Simulation summary

compound, space group, theory, volume [Å³/atom], lab value
Pb4MoWO10, Cm, GGA-PBE, 19, -
strontium titanium tin oxide Sr2TiSnO6, #87, GGA-PBE, 13, -
RuIrNiSi6, Imm2, MACE-MPA-0 (machine-learned potential), 15, -
O3-type sodium thiochromite, -, GGA-PBEsol, 17, "volume 17.77 Å³/atom (300 K, diffraction)"